DFT results

PBE+D3(BJ) gives the cadmium zinc bromide Cd<sub>2</sub>ZnBr<sub>6</sub> (P-3m1) (on the lattice of Cd2ZnCl6) a mean distance to the nearest neighbour of 2.679 Å and a mean distance from the Br site to its 3 nearest neighbours of 2.679 Å. DFT-PBEsol predicts that the lanthanum yttrium aluminum oxide LaYAl<sub>2</sub>O<sub>6</sub> (P-3m1) has a formation energy of -3.3 eV/atom. DFT-r2SCAN predicts that zeta′-SnAu<sub>5</sub> (+1.6% biaxial strain in the (10-10) plane, other dimensions held) has a density of states within about 0.2 eV of the Fermi level of 0.270 states/eV per atom and a mean in-plane stress, positive in tension of 3.909 GPa. HSE06@PBE gives HgCd<sub>2</sub>S<sub>2</sub>Se (P3m1) a calculated band gap of 0.9 eV. PET-OMat-S (machine-learned potential) predicts that Y<sub>3</sub>Cu<sub>2</sub> intermetallic (P6<sub>3</sub>/m) has a volume of 24 Å³/atom. DFT-PBEsol predicts that CdPb<sub>3</sub>SeTe<sub>3</sub> (Amm2) (+1.2% shear strain between [010] and [100]) has a calculated band gap of 0.3 eV. WC gives fcc indium a volume of 26 Å³/atom. Experimentally, In (I4/mmm) has a volume of 26.14 Å³/atom (diffraction). DFT-PBEsol predicts that the titanium tantalum niobium oxide TiTaNbO<sub>6</sub> (C2/m) has a density of states within about 0.4 eV of the Fermi level of 0.325 states/eV per atom.